Crystal & Space group & Functional & Cell volume per atom [Å³/atom] & observed \\
\hline
FeNi & Pmma & r²SCAN & 11.3 & FeNi (P4/mmm): volume 11.49 Å³/atom (diffraction) \\
Tm2Ni21B6 & Fm-3m & r²SCAN & 10.1 & volume 10.36 Å³/atom (diffraction) \\
MnF3 & P-1 & r2SCAN+U & 13.0 & MnF3 (C2/c): volume 12.55 Å³/atom (diffraction) \\
Na$_{2}$SnTeO$_{6}$ & P2$_{1}$/c & r²SCAN & 11.4 & volume 11.35 Å³/atom (diffraction) \\
C$_{10}$H$_{15}$ClCuN$_{2}$O$_{2}$S & P$\bar{1}$ & r2SCAN+rVV10 & 9.4 & - \\
La$_{2}$Pd$_{3}$Ag$_{6}$ & P$\bar{6}$2m & r²SCAN & 21.0 & - \\
K2UI2Br4 & C2/m & r2SCAN+U & 40.2 & - \\
La$_{4}$In$_{3}$Sn & I4/mmm & r²SCAN & 30.9 & - \\
CaPmCuSe$_{3}$ & P2$_{1}$/m & r2SCAN+rVV10 & 24.6 & - \\
Y$_{3}$Sc & Cmcm & r²SCAN & 31.5 & - \\
Rb$_{5}$CuAs$_{2}$ & P6$_{3}$/mmc & r2SCAN+rVV10 & 36.6 & - \\
CuAu$_{3}$Te$_{2}$ & R$\bar{3}$m & r2SCAN+rVV10 & 26.8 & - \\